Computed values

DFT-PBE run on cubic V in Im-3m, #229 finished: volume = 13.5 Å³/atom [experiment: volume 13.85 Å³/atom (diffraction)]
DFT-PBE run on HfSnO4 in Cmmm, (100) surface, 6.8 Å film finished: calculated band gap = 1.72 eV
PET-OMAD-S (machine-learned potential) run on rhombohedral GaAl3N2As2 in R3m, #160, Si at the N position (next to 3 Al and 1 Ga), 1 in 8 finished: substitution energy = 2.04 eV
HSE06@PBE run on trigonal CdZnTe2(11-20) surface in P3m1, #156, 8.8 Å film finished: electron affinity = 3.35 eV